At the PET-MAD-S 1.6 (machine-learned potential) level, PtS₄Zr (space group I4₁md) shows a formation energy of -0.8 eV/atom.
At the HISS+SOC level, InSb (space group P-6m2) shows a volume of 27 Å³/atom. As measured, InSb (F-43m) has a volume of 34.12 Å³/atom (diffraction).
At the PET-OMat-S (machine-learned potential) level, Al2CrTeO8 (space group Cmmm) shows a lowest optical phonon at the zone centre (negative if imaginary) of 118.8 cm⁻¹.
According to PBEsol, CdS₃Zn₂ (space group P3m1) (remark: without LO-TO splitting) has a highest zone-center phonon of 338 cm-1.
At the HSE06 level, CdMnNi₂ (space group I4/mmm) shows a density of states within about 0.4 eV of the Fermi level of 0.212 states/eV per atom and a largest spin moment on one atom of 4.269 μB.
At the PBE0 level, BeCd₅S₃Se₃ (space group P3m1) shows a computed smallest direct gap of 2.432 eV.
According to PBEsol+SOC, manganese telluride (MnTe) (space group F4̄3m) (+1.5% biaxial strain in the (111) plane, other dimensions held) has a magnetic moment of 2.5 μB/atom.
At the PBEsol level, MoCrSb4 (space group Cm) (+2.4% biaxial strain in the (001) plane, other dimensions held) shows a density of states within about 0.4 eV of the Fermi level of 0.547 states/eV per atom, a largest spin moment on one atom of 2.179 μB, an energy relative to the unstrained cell of 14.86 meV/atom and a mean in-plane stress, positive in tension of 4.537 GPa.
According to PET-OMAD-S (machine-learned potential), HfCoSi (space group Pnma) (+3.6% shear strain between [001] and [100]) has an energy relative to the unstrained cell of 5.887 meV/atom and a shear stress of 3.725 GPa.
According to BEEF-vdW, NaCl-type tin antimonide has a bulk modulus of 45 GPa.
At the LDA level, NiS₂SeSi (space group C2/m) shows a computed smallest direct gap of 0.726 eV.
According to r²SCAN, Au₄Ti (space group Pnma) has a density of states within about 0.4 eV of the Fermi level of 0.425 states/eV per atom and an energy relative to the I4/m structure of 0.69 meV/atom.